First-principles data

[WC] RbKO2 (space group C2/m), 2 + 2 superlattice: E_f = -1.3 eV/atom
[PBEsol] Sn2MoWO8 (space group Pmm2), 2 + 2 superlattice: V/N = 12 Å³/atom
[PBEsol+DMFT] Fe4RbKSe4 (space group P4/mmm), 1 + 1 superlattice: largest lasting magnetic moment of any d shell in the paramagnetic regime = 2.631 Bohr magnetons, maximum instantaneous local moment of a d shell = 2.824 Bohr magnetons
[vdW-DF2] LiScS2 (space group P3m1): threshold energy for strong absorption (10 per micrometer) = 2.395 eV, optical reflectance for 589 nm light = 28.84 %, optical constant n at 589 nm = 3.319, optical constant k at λ = 589 nm = 0.009, optical constant n at 193 nm = 1.401, optical constant k at λ = 193 nm = 1.269
[PBEsol+DMFT] Nb2Mo5W5 (space group P2/c), 2 + 2 superlattice: calculated electronic band gap = 0.0 eV
[DD-PBE0] RbAgCdSe2 (space group I-4m2): calculated electronic band gap = 1.5 eV
[B1WC] Mg2SeS (space group Pmc21), 1 + 1 superlattice: V/N = 24 Å³/atom
[SevenNet-l3i5 (machine-learned potential)] HfZrN (space group P2/m): E_f = -1.2 eV/atom
[PBEsol] Hg2SeS (space group P-4m2), 3 + 3 superlattice: VRH shear modulus G = 14.86 GPa, E_VRH = 40.92 GPa, VRH Poisson's ratio = 0.377, polycrystalline longitudinal sound velocity = 3.105 km/s, transverse sound velocity v_t of the polycrystalline aggregate = 1.379 km/s, Θ_D (elastic) = 154.0 K
[PET-OMat-S (machine-learned potential)] Pd2Si (space group Fm-3m): Θ_D (elastic) = 274.3 K [lab value: Pd2Si (P-62m): Debye temperature = 337 K (calorimetric, low-temperature specific heat)]
[TPSS] Al2Te3 (space group I41md): hole eff. mass (directional harmonic avg.) = 0.443 mₑ, median photon energy hν for optical transitions = 4.793 eV
[r2SCAN] rutile VO2 (space group P42/mnm): E_f = -2.6 eV/atom [lab value: formation enthalpy = -713 kJ/mol (tetragonal)]
[r2SCAN] Ta2Te2Se3S3 (space group Pm), 1 + 1 superlattice: average DOS within approximately ±0.4 eV of the Fermi level = 0.280 states/eV per atom
[HISS] HfLi2AgAuHg (space group Pm), 1 + 1 superlattice: average DOS within approximately ±0.4 eV of the Fermi level = 0.298 states/eV per atom
[PET-OMat-S (machine-learned potential)] SrCaPd2Ga (space group C2), 1 + 1 superlattice: E_f = -0.7 eV/atom
[r2SCAN] Sc2CuAl3 (space group P3m1): V/N = 18 Å³/atom
[r2SCAN] ZrMnCoSn (space group F-43m) (remark: doubtful: a missing or small moment may come from starting with too little spin, or none): length of lattice vector a = 6.232 angstrom
[r2SCAN] MoFePt2 (space group P4/mmm): VRH Poisson's ratio = 0.278, polycrystalline longitudinal sound velocity = 5.200 km/s, transverse sound velocity v_t of the polycrystalline aggregate = 2.884 km/s, Θ_D (elastic) = 391.9 K
[PET-MAD-S 1.6 (machine-learned potential)] Sr2AgHgBi2 (space group P3m1), 1 + 1 superlattice: V/N = 31 Å³/atom
[PBEsol] Ta4CoNi (space group Cmmm), 2 + 2 superlattice: optical reflectance for 589 nm light = 60.61 %, optical constant n at 589 nm = 3.471, optical constant k at λ = 589 nm = 3.906, optical constant n at 193 nm = 1.614, optical constant k at λ = 193 nm = 2.604
[r2SCAN] Mg2Rh2Ga3 (space group C2/m): V/N = 17 Å³/atom
[r2SCAN] Pd2B (space group I4/mcm): average DOS within approximately ±0.4 eV of the Fermi level = 0.364 states/eV per atom
[LDA] CaPdAlSi (space group R3m): average DOS within approximately ±0.4 eV of the Fermi level = 0.449 states/eV per atom
[EAM (force field)] Ni3Au (space group C2/m): VRH shear modulus G = 43.96 GPa, E_VRH = 119.3 GPa, max. Γ phonon freq. (computed cell) = 258.2 cm^-1, VRH Poisson's ratio = 0.357, polycrystalline longitudinal sound velocity = 3.989 km/s, transverse sound velocity v_t of the polycrystalline aggregate = 1.880 km/s
[PBEsol+SOC] FeCo2Pt2Pd3 (space group P4/nmm), 2 + 2 superlattice: average DOS within approximately ±0.4 eV of the Fermi level = 1.064 states/eV per atom, highest spin magnetic moment among all atomic sites = 2.923 Bohr magnetons, max. abs. orbital moment on a single atom = 0.093 Bohr magnetons
[r2SCAN] TiCrAu10 (space group Pmmm), 1 + 1 superlattice: V/N = 17 Å³/atom
[PBEsol] BaCuBi (space group P63/mmc): E_f = -0.6 eV/atom
[PET-OMat-S (machine-learned potential)] Zr8Rh2FeNi (space group P422), 1 + 1 superlattice: VRH shear modulus G = 15.45 GPa, E_VRH = 44.31 GPa, VRH Poisson's ratio = 0.434, polycrystalline longitudinal sound velocity = 4.215 km/s, transverse sound velocity v_t of the polycrystalline aggregate = 1.434 km/s, Θ_D (elastic) = 180.9 K
[PET-MAD-S 1.6 (machine-learned potential)] BeCu2SiSe2S2 (space group Pm), 2 + 2 superlattice: VRH shear modulus G = 36.48 GPa, E_VRH = 94.22 GPa, VRH Poisson's ratio = 0.291, polycrystalline longitudinal sound velocity = 5.296 km/s, transverse sound velocity v_t of the polycrystalline aggregate = 2.874 km/s, Θ_D (elastic) = 363.2 K
[PBEsol] ZnCdTi2O6 (space group R3), 2 + 2 superlattice: E_f = -2.3 eV/atom
[mTASK] 2H-ScCuO2: calculated electronic band gap = 3.2 eV [lab value: ScCuO2 (phase not stated): optical gap = 3.3 eV]
[PET-MAD-S 1.6 (machine-learned potential)] Al2Se3 (space group Imm2): E_f = -1.0 eV/atom [lab value: Al2Se3 (Cc): formation enthalpy = -569 kJ/mol (298 K, thermochemical tables)]